We ran PBE on the theta-Al2O3(110) surface (5.7 Å film) and found that its ionization energy is 7.2 eV.
When the ordered Hg0.25Zn0.75S(010) surface (Cm, no. 8) (9.6 Å film) is calculated with LAK, the ionization energy is 6.3 eV.
We ran PBE on the ordered PbS0.5Se0.5(110) surface (P4/mmm, no. 123) (12.0 Å film) and found that its ionization energy is 4.3 eV.
We ran HSE06 on Te substituting for S (site 2 of 3) in a sheet of Ge2S3Se (1 in 18) (remark: doubtful) and found that its ionization energy is 6.5 eV.
We ran PBE+D3(BJ) on a 2D sheet of As2Te3 (C2/m, no. 12) (4 layers) and found that its ionization energy is 4.7 eV.
When the In2CTe(11-20) surface (R3m, no. 160) (4.0 Å film) is calculated with PBE, the ionization energy is 5.0 eV.
When the (11-20) surface of Hg2SeTe (P3m1) (9.1 Å film) is calculated with HSEsol, the ionization energy is 5.9 eV.
When a 2D sheet of BiSbTe3 (R3m, no. 160) (3 layers) is calculated with vdW-DF-cx (remark: doubtful), the ionization energy is 4.8 eV.
We ran PBE on the ZrSiC2(11-20) surface (P6_3mc, no. 186) (8.4 Å film) and found that its ionization energy is 3.3 eV.
We ran r2SCAN+rVV10 on the MgSiP2(010) surface (Pna2_1, no. 33) (8.1 Å film) and found that its ionization energy is 5.8 eV.
When the V2MgO6(010) surface (C2/m, no. 12) (6.9 Å film) is calculated with LDA, the ionization energy is 7.9 eV.
When a 2D sheet of rhombohedral GeSe (2 layers) is calculated with rev-vdW-DF2 (remark: doubtful), the ionization energy is 4.7 eV. Measurements on GeSe (orthorhombic layered, Pnma) find an ionisation energy of 5.48 eV (XPS).